cubic cadmium fluoride, uniaxial strain ∥ [110]: -1.5%; PBEsol; volume: 13.1 Å³ per atom; vs experiment: unstrained CdF2 (Fm-3m): volume 13.03 Å³/atom (diffraction)
hexagonal Pt4GeSi (P-6m2), pressurized to 2.5 GPa; WC; density of states within about 0.2 eV of the Fermi level: 0.461 states/eV per atom